Calculated properties

ScInAl2O6 (R32, no. 155), R32 ordered phase, 100% dissimilar pairs by DFT (PBEsol) => enthalpy of formation -2.81 eV per atom
Ti4CN3 (Pm-3m, no. 221), at a pressure of 7.5 GPa by GFN1-xTB (tight binding) => longitudinal acoustic velocity (polycrystalline average) 8.901 km s⁻¹, polycrystalline transverse sound velocity 4.758 km s⁻¹, Debye temperature from elastic constants 757.8 K
CsCl (Pm-3m, no. 221), ε_biax = -3% in the (110) plane by DFT-LDA (remark: without LO-TO splitting) => top zone-centre optical mode 144 1/cm; vs experimental value: CsCl (Pm-3m): highest zone-centre phonon 101 cm⁻¹ (film, far-infrared transmission)
WCo2Al (P4/mmm, no. 123) by r2SCAN meta-GGA => lowest Γ-point phonon frequency excluding acoustic modes (imaginary reported as negative) 154.2 1/cm
HfWSbP (Imm2, no. 44), ε_biax = -1.2% in the (001) plane by DFT (PBE) => largest Sb–ligand distance in the first coordination shell 2.891 Å, lattice strain Δd/d0 of the (001) planes 1.292 %
HfTi4V2N7 (R3m), -0.75% biaxial strain in the (0001) plane by DFT (PBEsol) => lattice strain Δd/d0 of the (0001) planes 0.625 %
Ru2Ni2Cu (C2/m, no. 12), ε_biax = -0.8% in the (100) plane by DFT (PBEsol) => largest Ni–ligand distance in the first coordination shell 2.622 Å, lattice strain Δd/d0 of the (100) planes 0.811 %
AlAg (R-3m, no. 166) by DFT-LDA => mean atomic volume 15.7 Å3/atom
GeSb2Se2Te2, sheet by HSE06@PBE => calculated smallest direct gap 1.014 eV
Sr2AlNbO6 (P4/mmm, no. 123), ε_biax = +1.6% in the (001) plane by DFT (PBE) => calculated energy band gap 0.60 eV
Ca2ZrTiO6 (I4/m, no. 87) by r2SCAN meta-GGA => lowest Γ-point phonon frequency excluding acoustic modes (imaginary reported as negative) -143.8 1/cm
GaBP2 (P-4m2, no. 115), ε_biax = -2% in the (001) plane by DFT (PBEsol) => E_strained − E_unstrained 8.893 meV atom⁻¹, mean in-plane stress (negative in compression) -4.690 GPa
InGa3Se3S (P3m1, no. 156), at a pressure of 1.5 GPa by DFT-LDA => calculated energy band gap 0.45 eV
L10 CuAu by r2SCAN meta-GGA (remark: doubtful) => average Fermi velocity 9.599 10⁵ m/s
Ti2PtNiSi2 (Pmn21, no. 31), under biaxial strain of +1.5% in the (010) plane, other dimensions fixed by SevenNet-l3i5 (machine-learned potential) => E_strained − E_unstrained 7.591 meV atom⁻¹, mean in-plane stress (negative in compression) 5.547 GPa
cubic Y2O3 (Ia-3, no. 206), ε_biax = +2.4% in the (001) plane by r2SCAN meta-GGA (remark: doubtful) => orientationally averaged effective hole mass (harmonic average) 1.883 m_0, E_strained − E_unstrained 10.98 meV atom⁻¹
La2ScTiO6 (P4/mmm, no. 123) by DFT (PBE) => density 5.971 g cm⁻³, mean nearest-neighbor separation 2.156 Å, cell parameter a 4.021 Å, c-axis length 8.025 Å, mean bond length between the Ti site and its 6 nearest neighbours 1.990 Å
Mn3FeSi4 (R3), +2% uniaxial strain along [0001] by SCAN => net spin moment 0.88 μ_B/atom
rutile HfO2 (P42/mnm, no. 136), +3% uniaxial deformation along [110], cell otherwise fixed by GLLB-SC => calculated energy band gap 6.81 eV; vs experimental value: unstrained HfO2 (monoclinic, P21/c): band gap 6.0 eV (approximate)
Ba2PbGeO6 (P4/mmm, no. 123), constrained to the Ba2PbSnO6 lattice by DFT (PBEsol) => electronic DOS in a window of about ±0.2 eV centered on the Fermi energy 0.410 states/eV per atom
NbWMo2S8 (Pmm2), -2% uniaxial strain along [100] by PBE+D3(BJ) => mean atomic volume 17.3 Å3/atom
Co2AlO4 (Fd-3m) by AM05 => highest spin magnetic moment among all atomic sites 2.791 Bohr magnetons
Sb2Te3, freestanding sheet, -1% in-plane biaxial strain by DFT (PBE) (remark: without LO-TO splitting) => top zone-centre optical mode 173 1/cm
ScAg2FeF7 (Imma, no. 74) by PBE+U => net spin moment 0.00 μ_B/atom